First-principles data

- pseudobrookite-type aluminum titanate, $\mathrm{Te_{Al}}$ center, sublattice concentration 1/12: DD-r2SCANH (remark: doubtful) calculated width of the largest electronic gap close to E$_F$ 2.760 eV
- B2PSb (R3m), Si substituting for P (site 2 of 2), 1 in 18: HSE06 calculated width of the largest electronic gap close to E$_F$ 0.905 eV, calculated energy of the lowest unoccupied state relative to the highest occupied state 0.000 eV
- CdAlSbTe (R3m, No. 160): evGW0@r2SCAN calculated width of the largest electronic gap close to E$_F$ 1.818 eV, calculated energy of the lowest unoccupied state relative to the highest occupied state 1.818 eV
- Na2Li2CaBi2 (R-3m), La substituting for Ca, 25% La: HSE06 calculated width of the largest electronic gap close to E$_F$ 0.829 eV, calculated energy of the lowest unoccupied state relative to the highest occupied state 0.000 eV
- thortveitite-type indium germanate (C2/m, No. 12), $\mathrm{Pd_{Ge}}$ center, sublattice concentration 1/6: HSE06 calculated width of the largest electronic gap close to E$_F$ 2.076 eV, calculated energy of the lowest unoccupied state relative to the highest occupied state 2.076 eV; vs observed: undoped In2Ge2O7 (C2/m): band gap = 4.43 eV
- strontium orthostannate (Cmce, No. 64), $\mathrm{Fe_{Sn}}$ center, sublattice concentration 1/4: optB88-vdW (remark: doubtful) calculated width of the largest electronic gap close to E$_F$ 0.656 eV; vs observed: undoped Sr2SnO4 (Cmce): optical gap = 4.6 eV (roughly, at an unstated temperature, by optical absorption)
- hafnon (hafnium silicate), $\mathrm{Ir_{Si}}$ center, sublattice concentration 1/8: HSE06 calculated width of the largest electronic gap close to E$_F$ 2.379 eV, calculated energy of the lowest unoccupied state relative to the highest occupied state 2.379 eV, net spin magnetisation per cell 1 μ_B, largest on-site spin moment 0.470 μ_B; vs observed: undoped HfSiO4 (amorphous): band gap = 6.0 eV
- chalcopyrite CuAlS2 (I-42d), Ni substituting for Al, 1 in 8: TM calculated width of the largest electronic gap close to E$_F$ 1.443 eV, calculated energy of the lowest unoccupied state relative to the highest occupied state 0.036 eV; vs observed: undoped CuAlS2 (I-42d): band gap = 3.45 eV